Simulation summary

GW (G0W0 from PBE) run on TiSnS4 (P3m1, trigonal) finished: calculated E_gap = 1.3 eV
GGA-PBE run on AuCuIn8 (C222) finished: calculated E_gap = 0.0 eV
SCAN run on MoSe2, freestanding sheet finished: calculated E_gap = 1.6 eV
HSEsol run on ScPbPBr2 (P-6m2, hexagonal), 4.5 GPa finished: calculated E_gap = 1.0 eV
GGA-PBE run on Cu3NbSe2S2 (Cmm2, orthorhombic), biaxial ε∥ = -1%, (001) plane finished: calculated E_gap = 1.4 eV
HSE06@PBE run on Ba2BiTaO6 (R-3, rhombohedral) finished: calculated E_gap = 3.7 eV [experiment: Ba2BiTaO6 (R-3): band gap 3.2 eV (film, 40 nm, optical absorption)]
GW (G0W0 from PBE) run on Li2ClF (P4/mmm, tetragonal), [100] axis strained uniaxially by +3% finished: calculated E_gap = 9.6 eV
vdW-DF-cx run on Sr2Hg4CdIn (R-3m, rhombohedral), [1-100] axis strained uniaxially by +0.8% finished: calculated E_gap = 0.0 eV